DFT results

Ba3Bi4O12(211) surface (space group Im-3m) was studied in r2SCAN meta-GGA, where its work function equals 4.6 eV.
OF2 (space group Aea2) was studied in BSE on r²SCAN, where its O K-edge linear dichroism equals 18.20 Mb and its BSE core-exciton binding energy of the first O K-edge peak equals 8.6 eV.
Within r²SCAN, for the best-conducting or the mean polarisation, Mg2Ga4Al (space group I4/mmm) (remark: above a zero of ε1 at 0.82 eV that is too damped to count) is found to have a lowest plasmon energy (best-conducting or mean polarization) of 13.72 eV.
Bi2FeInO6 (space group R3) was studied in r²SCAN+U, where its net magnetic moment μ equals 0.0 Bohr magnetons per atom.
Within r2SCAN meta-GGA, Ge4In3PdRh2(110) surface (space group I4/mmm) is found to have a work function of 4.2 eV.
Br3F13Sr2(10-1) surface (space group P-1) was studied in r2SCAN meta-GGA, where its surface energy γ equals 0.1 J/m^2.
Within HSE06 hybrid DFT, (NOF2)(BF4) (space group P1) is found to have a theoretical bandgap energy of 3.9 eV.
AgCuMgGeTe4 (space group I-4) was studied in r²SCAN+rVV10, where its E_form equals -0.3 eV/atom.
GaN6Pa3 (space group Cmc2_1) was studied in r²SCANh, where its average volume per atom equals 14 A^3/atom.
Cu2Mn (space group I4/mmm) was studied in r2SCAN meta-GGA, where its bulk modulus equals 136 GPa.
Within G0W0 from r²SCAN, S11Sn3W4 (space group P3) (start: r²SCAN, carriers: holes) is found to have a G₀W₀ quasiparticle hole mass in the direction of smallest mass of 0.50 m₀, a one-shot GW effective mass of holes in the heaviest direction of 1.29 m₀, an assured valence-band density of states effective mass in the G0W0 approximation of 0.97 m₀, a p-type Fermi surface complexity factor Nv*K* from G0W0 of 1.2 and an assured p-type complexity factor calculated with G0W0 of 1.2.
Within Boltzmann equation in PET-MAD, on a structure that the potential relaxed and DFT didn't, Cu2Mo9Se11Tl2 (space group C2/c) (temperature: 300) is found to have an off-diagonal fraction κOD/κL at room temperature (phonon Boltzmann transport, MLFF) of 22.74 %, a 4-phonon scattering normalised by total scattering for heat-transporting modes at room temperature (phonon Boltzmann equation, MLFF) of 11.7 %, a phonon mean free path at 50% cumulative lattice thermal conductivity at room temperature (BTE, machine-learning potential) of 36.9 nm, a lattice contribution to the a-axis thermal conductivity at room temperature (MLFF + BTE) of 0.79 W/(m K), a BTE-calculated LTC along the b axis at room temperature using a machine-learning force field (MLFF) of 0.69 W/(m K) and a lattice thermal conductivity along the c axis at room temperature (BTE, MLIP) of 0.97 W/(m K).
Within r²SCAN, from the optical spectrum, Mg2ZrIr (space group Fm-3m) is found to have a plasma frequency of the Drude term of 4.42 eV.
CsGaP2 (space group P2_1) (temperature: 900, bands: hse06, carriers: electrons, doping: 19) was studied in perturbation theory (r²SCAN), where its ion-clamped dielectric constant passed to AMSET equals 6.6.
Within r²SCAN+U, ordered W0.5Mo0.5O3(001) surface (space group P-1) is found to have a valence band maximum below the vacuum level of 7.8 eV.
MgO6Rh2Ti (space group Pc) was studied in r²SCAN+U, where its r²SCAN+U fraction of the positive part of CTE(300 K) compensated by modes with γi < 0 equals 1 % and its average linear thermal expansion coefficient at room temperature from r2SCAN+U in the full quasi-harmonic approximation equals 6.0 ppm/°C.
Al3Ga5O16Zn4 (space group Pmma) was studied in r2SCAN meta-GGA, where its average volume per atom equals 10 A^3/atom.
Within HSE06 hybrid DFT, ZnWN2 (space group R3m) is found to have an E_form of -0.3 eV/atom.
Within DFT (PBEsol), Hf2Mg3N4 (space group R-3m) is found to have a modulus of elasticity in shear of 73 GPa and a Young's modulus of 187 GPa.
Ba6Bi3O2(001) surface (space group I4/mmm) was studied in r²SCAN+rVV10, where its surface energy γ equals 0.3 J/m^2.
InO4W (space group P-3m1) was studied in r2SCAN meta-GGA, where its average volume per atom equals 18 A^3/atom.
Within r²SCAN with the coupling to phonons, Al4GaNb (space group P6_322) (spin-orbit: if heavy) is found to have a r2SCAN electronic specific heat coefficient γ, including any spin-orbit correction of 30.36 mJ/(mol K²).
BOs3Pa(10-11) surface (space group P6_3/mmc) was studied in r²SCAN+rVV10, where its surface energy γ equals 3.0 J/m^2.
LiLaCu2O4 (space group I4/mmm) was studied in r²SCAN+U, where its largest local moment equals 0.55 Bohr magnetons, its saturation magnetization equals 0.00 T and its lowest energy among non-FM spin configurations, referenced to FM equals -145 meV per magnetic atom.
Ga2O7Si2 (space group P2_1/c) was studied in HSE06 hybrid DFT, where its E_form equals -2.4 eV/atom.
Measurements on AlAs (zincblende, F-43m) find a smallest direct gap of 3.02 eV (300 K, earlier measurement quoted from literature). Within HSE06 hybrid DFT, wurtzite aluminium arsenide is found to have a theoretical minimum vertical gap between the valence and conduction bands of 2.53 eV.
Sb5Te4 (space group P-3m1) was studied in r2SCAN meta-GGA, where its net magnetic moment μ equals 0.0 Bohr magnetons per atom.
As3Cd3Ga2InS3 (space group Pmm2) was studied in r2SCAN meta-GGA, where its modulus of elasticity in shear equals 26 GPa and its Young's modulus equals 69 GPa.
In experiments on HgMg2 (phase not stated), the formation enthalpy is -79.9 kJ/mol, or -0.276 eV/atom (298 K, Knudsen effusion mass spectrometry). HgMg2 (space group P6_222) was studied in r2SCAN meta-GGA, where its E_form equals -0.1 eV/atom.
Within a thermal average over PBEsol's bands (fitted to HSE06's), molybdic anhydride (space group Ama2) (carriers: holes) is found to have a hole transport effective mass m*σ from HSE06 bands of 1.651 m₀.
Within r2SCAN meta-GGA, calcium metatantalate(0001) surface (space group P-31m) is found to have a valence band maximum below the vacuum level of 5.9 eV.
GaTaO4 (space group I41md) (temperature: 300) was studied in Boltzmann equation in PET-MAD, on a structure that the potential relaxed and DFT didn't, where its off-diagonal fraction κOD/κL at room temperature (phonon Boltzmann transport, MLFF) equals 7.75 %, its 4-phonon scattering normalised by total scattering for heat-transporting modes at room temperature (phonon Boltzmann equation, MLFF) equals 6.1 %, its phonon mean free path at 50% cumulative lattice thermal conductivity at room temperature (BTE, machine-learning potential) equals 18.5 nm, its lattice contribution to the a-axis thermal conductivity at room temperature (MLFF + BTE) equals 6.89 W/(m K), its BTE-calculated LTC along the b axis at room temperature using a machine-learning force field (MLFF) equals 6.89 W/(m K) and its lattice thermal conductivity along the c axis at room temperature (BTE, MLIP) equals 9.30 W/(m K).